HSE06@PBE gives Mg1 Pb1 S1 Se1 (R3m) (under uniaxial strain of +2.4% in the [0001] direction) a calculated min. direct gap of 1.850 eV.
DFT-PBEsol predicts that powellite (CaMoO4) (+2% biaxial strain parallel to (001)) has a calculated min. direct gap of 3.377 eV. Measurements on unstrained CaMoO4 (I41/a) find a band gap of 4.76 eV (single crystal, optical absorption edge).
DFT (LDA) gives C6H16Al2Cl4N2 (P-1) (under uniaxial strain of -0.5% in the [010] direction) a calculated min. direct gap of 5.701 eV.
DD-r2SCANH gives C4H5BrIN3 (P-1) a calculated min. direct gap of 4.386 eV.
revPBE0 predicts that F6 Ga1 K2 Li1 (Fm-3m) (at a pressure of 10 GPa) has a calculated min. direct gap of 10.55 eV.
HSE12 gives Ba2 Sb2 Sr1 (P-3m1) a calculated min. direct gap of 1.269 eV and an orientationally averaged effective hole mass (harmonic average) of 0.312 m₀.
DFT-HSE06 gives Mg2AlBiO6 (R3) (+1.6% biaxial strain in the (0001) plane) a calculated min. direct gap of 3.216 eV, an E(ε) − E(0) of 5.905 meV/atom and a mean in-plane stress σ_∥ (positive = tensile) of 5.786 GPa.
DFT-HSE06 predicts that K1 La1 S1 Se1 (R3m) has a calculated min. direct gap of 3.563 eV.
HSE12s gives As4 Be2 Pb1 Sn1 (I-4) a calculated min. direct gap of 0.857 eV.
evGW@r2SCAN predicts that O11 Sc2 Si4 (P-1) (under uniaxial strain of -0.8% in the [100] direction) has a calculated min. direct gap of 8.287 eV.
DFT-HSE06 gives Au2 Mo1 O4 (Fd-3m) a calculated min. direct gap of 1.976 eV.
RS-DDH predicts that ordered Cd0.4Zn0.6Se (I-4m2) has a calculated min. direct gap of 1.886 eV.
DFT (LDA) predicts that C6H5BrN2 (P-1) has a calculated min. direct gap of 1.960 eV.
vdW-DF-cx gives monoclinic Cu2GeS3 a calculated min. direct gap of 0.392 eV. Measurements on Cu2GeS3 (Cc) find a band gap of 1.59 eV (exciton photoluminescence).
TPSSh predicts that ordered Cd0.2Mg0.8S0.6Te0.4 (Imm2) has a calculated min. direct gap of 2.297 eV.
PBEsol+D3(BJ) gives Ca1 S3 Sn2 (P-3m1) a calculated min. direct gap of 0.224 eV.
DFT-HSE06 gives As1 O4 Tl3 (P-43n) a calculated min. direct gap of 2.394 eV.
DFT-HSE06 predicts that Mg2SbAs3 (Cmc21) has a calculated min. direct gap of 1.337 eV.
DFT-HSE06 predicts that Ag1 As1 Ba1 O4 (P-42c) (using the BaAgPO4 cell parameters) has a calculated min. direct gap of 3.691 eV and a 50th-percentile optical transition energy of 11.30 eV.
SCAN+rVV10 predicts that chalcopyrite CdSiAs2 (I-42d) has a calculated min. direct gap of 1.052 eV. As measured, CdSiAs2 (I-42d) has a band gap of 1.55 eV.
DFT-HSE06 predicts that Mg1 Pb1 Sn1 Te3 (Imm2) (+1% biaxial strain parallel to (100)) has a calculated min. direct gap of 1.232 eV, an E(ε) − E(0) of 1.580 meV/atom and a mean in-plane stress σ_∥ (positive = tensile) of 0.810 GPa.
DFT-HSE06 predicts that Cl8 Hg2 K2 Pd1 (C2/m) has a calculated min. direct gap of 3.232 eV and an orientationally averaged effective hole mass (harmonic average) of 2.158 m₀.
DFT-HSE06 gives brannerite-type ZnV2O6 (C2/m) (under uniaxial strain of +2% in the [001] direction) a calculated min. direct gap of 3.777 eV and an orientationally averaged effective hole mass (harmonic average) of 1.279 m₀. When unstrained ZnV2O6 (C2/m) is measured, the smallest direct gap is 2.6 eV (powder, diffuse reflectance).
HSE06+D3 gives As1 Br1 Te1 (C2/m) a calculated min. direct gap of 1.419 eV and an orientationally averaged effective hole mass (harmonic average) of 0.672 m₀.